DFT results

formula	symmetry	expt.	functional	remark	result
Mg2Sn2SeTe3	No. 156	-	rev-vdW-DF2	-	ρ_calc 4.276 g/cm³; mean nearest-neighbour distance 2.795 Å; lattice parameter a 4.300 Å; c 18.14 Å; average Mg-site bond length (3 nearest neighbors) 2.616 Å
Cr3Ti2Sc	No. 123	-	PBEsol	not the ground state	ρ_calc 5.583 g/cm³; mean nearest-neighbour distance 2.639 Å; lattice parameter a 3.061 Å; c 9.414 Å; average first-shell bond length around the Cr site 2.815 Å
TaAu3	Pmmn	-	r2SCAN	-	ρ_calc 18.58 g/cm³; mean nearest-neighbour distance 2.787 Å; lattice parameter a 4.715 Å; b-axis length 6.096 Å; c 4.800 Å; average Ta-site bond length (12 nearest neighbors) 2.896 Å
BiAuBa	No. 194	a = 4.886, c = 9.241 Å (diffraction)	r2SCAN	-	ρ_calc 9.098 g/cm³; mean nearest-neighbour distance 3.129 Å; lattice parameter a 4.929 Å; c 9.427 Å; average Ba-site bond length (12 nearest neighbors) 3.695 Å
Bi4SiS4	Cc	-	r2SCAN	-	ρ_calc 6.234 g/cm³; mean nearest-neighbour distance 2.437 Å; lattice parameter a 14.20 Å; b-axis length 11.75 Å; c 6.478 Å; conventional unit cell angle β 102.1 degrees
C10H10Cl2N2Pd	No. 12	-	r²SCAN+rVV10	-	ρ_calc 1.977 g/cm³; mean nearest-neighbour distance 1.240 Å; lattice parameter a 7.321 Å; b-axis length 14.25 Å; c 5.403 Å; conventional unit cell angle β 91.37 degrees
Cd7PbS7Se	R3m	-	r2SCAN	-	ρ_calc 5.015 g/cm³; mean nearest-neighbour distance 2.576 Å; lattice parameter a 4.185 Å; c 84.96 Å; average Pb-site bond length (4 nearest neighbors) 2.906 Å
CdHg4Se4Te	No. 44	-	r2SCAN	-	ρ_calc 7.344 g/cm³; mean nearest-neighbour distance 2.697 Å; lattice parameter a 4.446 Å; b-axis length 4.446 Å; c 31.08 Å; average Cd-site bond length (4 nearest neighbors) 2.743 Å